First-principles data

1. theta-Al2O3 (C2/m), (001) surface, 16.3 Å film: SevenNet-l3i5+D3(BJ) (machine-learned potential) E_surf 1.79 J m-2; vs lab value: Al2O3 (phase not stated): mean surface energy = 0.905 J/m² (face)
2. ordered Ga₀.₅Al₀.₅As (Cm), gallium-site zinc (site 2 of 2), 1 in 9: DFT-r2SCAN substitution energy 0.99 eV
3. Sb2Se3 (Pnma), sheet, 1 layer: PBE+D3 valence band maximum below the vacuum level 5.31 eV; vs lab value: Sb2Se3 (orthorhombic, Pbnm setting, Pnma): ionisation energy = 5.13 eV ((100) face, XPS valence band edge and secondary electron cut-off)
4. Al₃AsNP(010) (Imm2), 5.5 Å film: DFT-r2SCAN conduction band minimum below the vacuum level 4.57 eV
5. Se₂SnZn (R3m): PET-MAD-S 1.6+D3(BJ) (machine-learned potential) volume per atom 27.3 Å^3/atom
6. TaSiC2 (P63mc): DFT-PBE B0 198 GPa
7. GeIPSn (Pmn2₁): rev-vdW-DF2 hole effective mass mh* harmonically averaged over directions 0.665 m_e
8. MoN₂Nb (P6̄m2), neutral antisite molybdenum on the niobium sublattice, 48-atom cell: AM05 electronic DOS in a window of about ±0.4 eV centered on the Fermi energy 0.562 states/eV per atom
9. ordered AlP₀.₈₇₅Sb₀.₁₂₅ (Cm): SevenNet-0 (machine-learned potential) volume per atom 21.7 Å^3/atom
10. ordered Sc₀.₅Al₀.₅N(112̄0) (P3m1), 6.7 Å film: DFT-PBE conduction band minimum below the vacuum level 2.17 eV
11. HfPdSi(001) (Pnma), 7.5 Å film: DFT-PBEsol work function 3.99 eV
12. IrMn₂Pd (C2/m), neutral palladium vacancy, 32-atom cell: DFT-PBEsol electronic DOS in a window of about ±0.4 eV centered on the Fermi energy 1.002 states/eV per atom, spin polarisation in the vicinity of the Fermi level 1.61 %, total spin magnetic moment of the cell 0.150 μ_B, largest on-site spin moment 3.092 μ_B